Simulation summary

1. YAB (YAl3(BO3)4) (R32): r²SCAN+D3 lattice parameter a 9.271 Å, length of lattice vector c 7.196 Å; vs measured: a = 9.287, c = 7.243 Å (X-ray powder diffraction)
2. O'3-NaNiO2 (C2/m): PBEsol, Reuss's bound, as under hydrostatic pressure bulk modulus K 118 GPa; vs measured: bulk modulus = 119.6 GPa (monoclinic Jahn-Teller distorted layered, 290 K, high-pressure neutron powder diffraction)